At the PBEsol+U+D3(BJ) level, CuAgSbO$_{3}$ (Pc) shows an orientationally averaged effective hole mass (harmonic average) of 2.885 m0. According to PBEsol, Au$_{3}$AsSe$_{3}$ (R3c) (at the lattice parameters of Ag$_{3}$AsSe$_{3}$) has a calculated direct band gap of 0.939 eV. According to PBEsol, Cs$_{3}$RhF$_{6}$ (Fm$\bar{3}$m) has an energy difference ΔE with respect to the C2/m phase of 8.15 meV/atom. According to PBEsol, Ag$_{3}$InGa$_{2}$Se$_{6}$ (C2/m) (under uniaxial strain of +1.5% in the [100] direction) has a volume of 20.4 A^3/atom. At the HISS level, DyAgCu$_{4}$ (F$\bar{4}$3m) (at the lattice parameters of UAgCu$_{4}$) (remark: doubtful: the run may have ended in a false, metastable or unconverged electronic or spin state) shows an electronic density of states near the Fermi level (within about 0.2 eV) of 0.516 states/eV per atom, a spin polarisation of the electronic states near the Fermi level of -2.44 % and a largest local spin magnetic moment μ$_{spin}$ of 4.363 μ_B. At the PBEsol level, Rh$_{3}$CuAl$_{2}$ (P3m1) shows a stiffness matrix element C33 of 387.7 GPa, a stiffness matrix element C44 of 68.98 GPa, a VRH Poisson's ratio of 0.299, a longitudinal sound velocity v$_{l}$ (polycrystalline) of 5.981 km/s, a polycrystalline shear wave velocity of 3.203 km/s and a Debye temperature from elastic wave velocities of 448.4 K. At the LDA level, CV2 (P-3m1) (-1% biaxial strain in the (11-20) plane) shows a volume of 10.2 A^3/atom. Measurements on unstrained CV2 (Pbcn) find a volume of 10.99 Å³/atom (diffraction). According to AM05, TaSTe (F$\bar{4}$3m) has a volume of 23.9 A^3/atom. According to OFR2, Al$_{3}$S$_{4}$ (C2/m) has an electronic density of states near the Fermi level (within about 0.2 eV) of 0.165 states/eV per atom. At the PBEsol level, Rh$_{3}$MnAs$_{4}$ (Pm) shows a calculated electronic band gap of 0.00 eV. At the EAM (force field) level, CoCu$_{7}$ (P$\bar{6}$m2) shows a volume of 11.9 A^3/atom. According to PBEsol, Cu10AlIn (P-62m) has a calculated electronic band gap of 0.00 eV.